First-principles data

Q: What does sX-LDA give for Ga2SeTe2 [Cc, monoclinic] (-0.5% (010) biaxial strain)?
A: The computed band gap Eg is 1.67 eV.
Experimentally, unstrained Ga2SeTe2 (defect zincblende with ordered vacancy planes, F-43m) has a band gap of 1.22 eV (optical transmission and reflectance).

Q: What does TPSS give for BaSrFe4P2As2 [Amm2]?
A: The computed band gap Eg is 0.00 eV.

Task: estimate the r2SCAN result for Sr3Ga2SnGe [Imm2] (remark: without LO-TO splitting).
Answer: highest Γ-point phonon frequency 252 cm^-1

Task: estimate the rVV10 result for moly disulfide [R-3m, rhombohedral] (fixed HfS2 cell).
Answer: Fermi-surface average of vF 1.864 10⁵ m/s and spin polarization P close to the Fermi level 71.10 %